Simulation summary

HfTa5C3Ge3 in P3m1 by MACE-MPA-0 (machine-learned potential) -> lowest optical phonon at the zone centre (negative if imaginary) -36.10 cm⁻¹
BaYCo2O5 in P4/mmm, spins ferromagnetic by DFT-r2SCAN -> volume 12.3 Å³ per atom [observed: BaYCo2O5 (P4/mmm): volume 12.61 Å³/atom (diffraction)]
OsCrNb₄B₄ in P4/m, #83 by DFT-PBEsol -> bulk modulus 293 GPa
ordered Ga₀.₅Al₀.₅P in R3m, #160 by DFT-r2SCAN -> hole mass (harmonic mean over directions) 0.288 m_e
ordered SnSe₀.₂₅S₀.₇₅ in Cm, #8, Cm-type order, 40% pairs of dissimilar atoms by evGW0@r2SCAN -> calculated band gap 0.55 eV [observed: SnSe0.25S0.75 (alloy, orthorhombic, Pnma): smallest direct gap 1.2 eV (film, UV-Vis transmission)]
MgZrTe2 in P63/mmc by DFT-r2SCAN -> calculated band gap 0.40 eV
Ni₃CoPd₂Ir₂Si₄ in Fmm2, #42 by r2SCAN+SOC -> density of states within about 0.4 eV of the Fermi level 0.493 states/eV per atom
V₂MoBaO₈ in P-3m1, #164 by CHGNet 0.3.0 (machine-learned potential) -> volume 17.0 Å³ per atom
LaSiO in R-3m, #166 by evGW0@PBEsol -> calculated smallest direct gap 1.370 eV, median energy of the optical transitions 4.144 eV
β-acetonitrile (MeCN), at p = 3 GPa by GW (G0W0 from PBEsol) -> calculated smallest direct gap 9.874 eV
ordered Ca₂Cu₄Sn₀.₅Ge₀.₅As₃ in I-42m, #121 by r2SCAN+SOC -> density of states within about 0.4 eV of the Fermi level 0.265 states/eV per atom
AuCuBa₄Si₆ in Fmm2, #42 by SevenNet-0 (machine-learned potential) -> formation energy -0.53 eV per atom
RuW₂Ta₂ in I4/mmm, #139 by r2SCAN+rVV10 -> calculated band gap 0.00 eV
Fe₄GdBaO₇ in I-4, #82 by MACE-MPA-0 (machine-learned potential) -> lowest optical phonon at the zone centre (negative if imaginary) -31.49 cm⁻¹
zinc-blende cadmium selenide by DFT (LDA) (remark: without LO-TO splitting) -> highest zone-center phonon frequency 177 cm⁻¹ [observed: zone-centre TO phonon 169 cm⁻¹ (zincblende, 300 K)]
TlZr₂N MAX phase by DFT-PBEsol -> formation energy -1.16 eV per atom